First-principles data

We ran GGA-PBE on a neutral O monovacancy (next to 1 Li, 1 Nb and 1 Ta) in orthorhombic Li<sub>2</sub>TaNbO<sub>6</sub> (space group No. 38) (30-atom cell) and found that its average outward relaxation of the first-neighbor shell around the defect is 0.103 Å and its maximum host-atom displacement is 0.212 Å.

Measurements on bulk Ti3O5 (C2/m) find a band gap of 0.14 eV. We ran GGA-PBEsol on a pseudobrookite-type Ti<sub>3</sub>O<sub>5</sub>(001) slab (9.9 Å film) and found that its calculated E<sub>gap</sub> is 0.0 eV.

Experiment gives AlN (P63mc) an ionisation energy of 9.5 eV (air-exposed epitaxial film, unchanged after sputter and anneal, synchrotron ARUPS). We ran DFT-LDA on a cubic AlN(110) slab (space group No. 216) (6.2 Å film) and found that its valence band maximum below the vacuum level is 6.0 eV.

We ran PBE+D3(BJ) on a sheet of CuSnO2 (space group P4mm) (2 layers) (remark: doubtful) and found that its cleavage energy is 0.4 J/m².

We ran PET-OMat-S+D3(BJ) (machine-learned potential) on epsilon-FeSi (space group No. 198) and found that its volume is 11 Å3/atom.

When S substituting for N (site 2 of 2) in beta-Sn3N4 (space group P63/m) (1 in 16) is calculated with GGA-PBEsol, the calculated E<sub>gap</sub> (HOMO-LUMO) is 0.000 eV.

When a 2D form of monoclinic AsPS<sub>3</sub> (space group No. 14) (1 layer) is calculated with PET-OMat-S+D3(BJ) (machine-learned potential), the cleavage energy is 0.3 J/m².

When hexagonal Mg<sub>2</sub>PCl (space group No. 187) is calculated with PBE+D3(BJ), the CBM effective mass is 0.30 mₑ.

When a neutral F monovacancy (next to 4 Cs and 2 Rb) in cubic Cs<sub>3</sub>RbF<sub>4</sub> (space group No. 221) (32-atom cell) is calculated with r2SCAN+D3(BJ), the total spin moment per cell is 1 μ_B and the highest spin moment of any atom is 0.022 μ_B.

When B-site Si (site 1 of 4) in trigonal AlBN<sub>2</sub> (space group No. 156) (25% Si) is calculated with DFT-LDA, the calculated widest DOS gap near the Fermi level E<sub>F</sub> is 3.366 eV and the calculated E<sub>gap</sub> (HOMO-LUMO) is 0.000 eV.

We ran GGA-PBEsol on a monoclinic CoIr<sub>2</sub>(001) slab (space group No. 15) (6.5 Å film) and found that its mean density of states in a window of roughly ±0.2 eV centred on E<sub>F</sub> is 1.286 states/eV per atom and its spin polarization around the Fermi energy is -11.53 %.

We ran rev-vdW-DF2 on NiO8Cl2 (space group R-3) and found that its highest spin moment of any atom is 1.585 μ_B.

We ran r²SCAN on a monoclinic Ge<sub>2</sub>Si(001) slab (space group No. 15) (9.7 Å film, hydrogen-capped) and found that its valence band maximum below the vacuum level is 4.7 eV.

When a slab cut parallel to the (110) plane of RuFe (about 8 Å thick, with Rh for the outermost Ru) is calculated with GGA-PBE, the mean density of states in a window of roughly ±0.2 eV centred on E<sub>F</sub> is 1.476 states/eV per atom, the spin polarization around the Fermi energy is 12.88 % and the highest spin moment of any atom is 3.040 μ_B.

We ran HSE06@PBE on O-site F in calcite CaCO<sub>3</sub> (1 in 24) and found that its calculated widest DOS gap near the Fermi level E<sub>F</sub> is 5.033 eV, its calculated E<sub>gap</sub> (HOMO-LUMO) is 1.922 eV, its total spin moment per cell is 1 μ_B and its highest spin moment of any atom is 0.269 μ_B.

When N-site O in cubic ScIn<sub>3</sub>N<sub>4</sub> (space group No. 215) (1 in 16) is calculated with GGA-PBEsol, the ΔE<sub>sub</sub> is -2.6 eV.

When a tetragonal In<sub>2</sub>GaAs<sub>3</sub>(100) slab (space group No. 119) (4.2 Å film) is calculated with optB88-vdW (remark: doubtful: it includes the strain energy of another functional's geometry), the E<sub>surf</sub> is 0.5 J/m².

We ran HSE06@PBE on a rhombohedral K<sub>2</sub>ClBr(11-20) slab (space group No. 166) (4.5 Å film) and found that its electron affinity (EA) is 1.4 eV.

We ran GGA-PBEsol on a CuPt-type Ga<sub>2</sub>AsSb(11-20) slab (6.3 Å film) and found that its electron work function is 4.8 eV.

We ran HSE06@PBE on a neutral Ge-on-Zr antisite defect (site 1 of 2) in tetragonal Zr<sub>2</sub>GeSiO<sub>8</sub> (space group No. 82) (24-atom cell) and found that its calculated widest DOS gap near the Fermi level E<sub>F</sub> is 3.594 eV and its calculated E<sub>gap</sub> (HOMO-LUMO) is 3.594 eV.

When the neutral Sn self-interstitial in trigonal SnSi<sub>5</sub>C<sub>6</sub> (space group No. 156) (36-atom cell) is calculated with HSE06@PBE, the calculated widest DOS gap near the Fermi level E<sub>F</sub> is 1.219 eV and the calculated E<sub>gap</sub> (HOMO-LUMO) is 1.219 eV.

We ran DFT-LDA on Ge-site As in zinc-blende SnGe (25% As) (remark: doubtful) and found that its mean density of states in a window of roughly ±0.4 eV centred on E<sub>F</sub> is 0.270 states/eV per atom.

We ran r²SCAN on a sheet of PdNb2S6 (remark: doubtful: it includes the strain energy of another functional's geometry) and found that its formation energy from the elements is -1.0 eV atom⁻¹.

We ran PBE+D3(BJ) on a 2D form of monoclinic MoSeS (space group No. 6) (1 layer) and found that its cleavage energy is 0.5 J/m².